Simulation summary

| Compound | Symmetry | System | Functional | Remark | Result | expt. |
|---|---|---|---|---|---|---|
| potassium aurate | Cmcm | - | DFT-r2SCAN | - | lattice parameter a 4.232 Å; lattice constant b 11.99 Å; c-axis lattice parameter 6.009 Å; mass density 5.839 g/cm3; average distance from each atom to its closest neighbor 2.172 Å; minimum first-shell coordination distance d_min of O 2.006 Å | KAuO2 (Pmmm): density = 7.06 g/cm³ (X-ray powder diffraction) |
| BaAg2SiS4 | I222 | constrained to the BaAg2SiSe4 lattice | DFT-PBEsol | - | wavenumber of the lowest-lying optical phonon at the Brillouin zone centre (negative if imaginary) 20.64 cm^-1 | - |
| TaNbRh2In | Cmcm | - | DFT-PBEsol | - | near-Fermi-level density of states (DOS, window half-width ≈ 0.4 eV) 0.779 states/eV per atom; highest Γ-point phonon frequency of the simulation cell 249.1 cm^-1; ΔE_mix vs. I4/mmm Ta2Rh2In and I4/mmm Nb2Rh2In 1.772 meV/atom | - |
| HfSeTe | C2/m | - | r²SCAN+rVV10 | - | lattice parameter a 14.50 Å; lattice constant b 3.872 Å; c-axis lattice parameter 6.681 Å; mass density 7.534 g/cm3; average distance from each atom to its closest neighbor 2.737 Å; angle between the a and c axes of the conventional cell 115.2 deg | - |
| Mg3Rh2Cu | Cmmm | - | PET-OMat-S (machine-learned potential) | - | wavenumber of the lowest-lying optical phonon at the Brillouin zone centre (negative if imaginary) 80.61 cm^-1 | - |
| Zr4AuGe | I422 | - | DFT-PBEsol | - | ab-plane ρ × λ 14.22 10⁻¹⁶ Ω m²; ρλ along the c-axis 12.02 10⁻¹⁶ Ω m²; VRH Poisson's ratio 0.349; speed of sound (longitudinal, polycrystalline) 4.605 km/s; polycrystalline transverse sound velocity 2.219 km/s; θD from elastic constants 273.4 K | - |
| Ba5In | P4/mmm | -1.2% equibiaxial strain in (100) | DFT-r2SCAN | - | c-axis lattice parameter 18.00 Å; mass density 3.944 g/cm3; average distance from each atom to its closest neighbor 3.971 Å; minimum first-shell coordination distance d_min of Ba 3.647 Å; longest Ba bond length in the first coordination shell 4.717 Å; strain perpendicular to the (100) plane 0.436 % | - |
| Zr2CdZn6 | P6/mmm | - | SG4 | - | ΔHf -0.2 eV per atom | - |
| Sr3SbBr3 | Pm-3m | - | DFT-PBEsol | - | average volume per atom 37 Å3/atom | - |
| MgAg2SiTe4 | I-42m | -2% equibiaxial strain in (100) | DFT-HSE06 | - | c-axis lattice parameter 12.44 Å; mass density 5.221 g/cm3; average distance from each atom to its closest neighbor 2.623 Å; minimum first-shell coordination distance d_min of Ag 2.766 Å; longest Ag bond length in the first coordination shell 2.773 Å; strain perpendicular to the (100) plane 2.564 % | - |
| Pb7Si3 | R3m | - | BEEF-vdW | - | average volume per atom 36 Å3/atom | - |
| Na3AuSe2 | R-3c | - | WC | without LO-TO splitting | ω_max(Γ) 246 cm^-1 | - |
| HfSnO4 | Cmmm | -1.5% biaxial strain in the (001) plane | DFT-r2SCAN | - | theoretical minimum direct energy gap 3.180 eV | - |
| AgInTe2O8 | C2/m | - | DFT-HSE06 | - | longest Te bond length in the first coordination shell 1.822 Å | - |
| RhPtAs | F-43m | - | PET-OMat-S (machine-learned potential) | - | bulk modulus K 169 GPa | - |
| MgHgS2 | R-3m | - | PBEsol+D3(BJ) | - | ΔHf -0.8 eV per atom | - |
| BaSrCu | I4mm | - | DFT-r2SCAN | - | ab-plane ρ × λ 16.57 10⁻¹⁶ Ω m²; ρλ along the c-axis 21.58 10⁻¹⁶ Ω m² | - |
| Hf2TiCN2 | I4/mmm | - | DFT-r2SCAN | - | ΔHf -1.7 eV per atom | - |
| SnSi5C6 | P3m1 | - | DFT-r2SCAN | - | ΔHf -0.1 eV per atom | - |
| lithium thiogallate | I-42d | constrained to the LiInS2 lattice | EV93 | - | theoretical VBM–CBM gap 3.0 eV | unstrained LiGaS2 (Pna21): band gap = 3.93 eV (300 K, optical absorption) |
| VPd6In | P4/mmm | - | DFT-r2SCAN | - | average volume per atom 15 Å3/atom | - |
| W2SnMoS8 | P3m1 | - | PBEsol+DMFT | - | theoretical VBM–CBM gap 0.0 eV | - |
| Ag2Ga2SeSTe2 | C2 | - | SevenNet-l3i5 (machine-learned potential) | - | bulk modulus K 43 GPa | - |
| CsGeSbI6 | P312 | - | DFT-r2SCAN | doubtful | hole effective mass mh* harmonically averaged over directions 7.438 m_0 | - |
| Cs2SnCl5I | I4mm | - | DFT-PBEsol | - | electron effective mass m* 0.45 m_0 | - |
| EuIrGe2 | R-3m | - | DFT-PBEsol | - | polycrystalline transverse sound velocity 1.806 km/s; θD from elastic constants 226.0 K | - |
| ordered Sc2In0.5Al0.5 | P-6m2 | - | DFT-PBEsol | - | intrinsic resistivity at 300 K 76 μΩ cm | - |
| NaLuP2O6 | R3 | - | DFT-PBEsol | - | electron effective mass m* 0.98 m_0 | - |
| zincblende beryllium selenide | - | +4.5% [001]/[110] shear strain | DFT-r2SCAN | - | wavenumber of the lowest-lying optical phonon at the Brillouin zone centre (negative if imaginary) 474.4 cm^-1; lattice thermal conductivity at 300 K, averaged over x, y and z 93.47 W m-1 K-1; κl,avg (300 K, no isotope scattering) 204.2 W m-1 K-1 | - |
| Sn3Ge2SiN8 | R3m | at 3 GPa | DFT-PBEsol | - | average volume per atom 11 Å3/atom | - |
| Zr4Ga2CN | P-3m1 | - | DFT-r2SCAN | - | ΔHf -1.1 eV per atom | - |
| TaFeCoSi | F-43m | - | PBEsol+SOC | - | near-Fermi-level density of states (DOS, window half-width ≈ 0.2 eV) 0.278 states/eV per atom; maximum atom-resolved spin moment 1.062 μB; largest orbital moment magnitude on any atom 0.062 μB | - |